Calculated properties

At the r2SCAN+rVV10 level, CeNi3 in Pm-3m shows a density ρ of 9.39 g/cm³, a cohesive energy of the solid of 4.95 eV/atom and a total DOS at the Fermi energy of 0.523 per eV per atom.
At the r2SCAN level, TiTaN3 in R3c shows a volume of 11.0 Å³/atom.
According to r2SCAN, GeSiO4 in P3121 has a volume of 13.0 Å³/atom.
According to r2SCAN, cubic PdSn2 in F-43m has a volume of 22.6 Å³/atom. When PdSn2 (I41/acd) is measured, the volume is 21.37 Å³/atom (diffraction).
At the HSE06 level, monoclinic Ag4Au2In3Ga3O12 in C2/m shows a net magnetic moment μ of 0.00 μB/atom.
At the r2SCAN+rVV10 level, orthorhombic thallium tetrachlorozincate in Pnma shows a density ρ of 5.23 g/cm³, an energy above the convex hull of competing phases of 2 meV/atom and a cohesive energy of the solid of 2.99 eV/atom.
According to r2SCAN+U, cubic Na3Dy4AgCu24O32 in Im-3 has a formation energy from the elements of -1.33 eV/atom.
At the r2SCAN+rVV10 level, rhombohedral KBaSr8Cu9P9 in R3m shows a density ρ of 4.63 g/cm³, an energy above the convex hull of competing phases of 32 meV/atom, a cohesive energy of the solid of 4.03 eV/atom and a total DOS at the Fermi energy of 0.11 per eV per atom.
According to r2SCAN, trigonal PtSn4 in P3_121 has a density ρ of 9.17 g/cm³, an energy above the convex hull of competing phases of 81 meV/atom, a cohesive energy of the solid of 3.93 eV/atom and a total DOS at the Fermi energy of 0.26 per eV per atom.
According to band alignment in G0W0 (on r2SCAN's bands), a (001) slab of monoclinic Hg2Cd3O4(OH)Cl in C2/m has a quasiparticle ionisation energy (IE) from G_0W_0 of 9.21 eV and an electron affinity χ of the lowest-energy surface from G_0W_0 of 6.55 eV.
According to r2SCAN, tetragonal CaBe2N2 in I4/mcm has a modulus of rigidity of 52 GPa and an E of 137 GPa.
According to HSE06, β-gallium(III) selenide in Cc has a net magnetic moment μ of 0.00 μB/atom.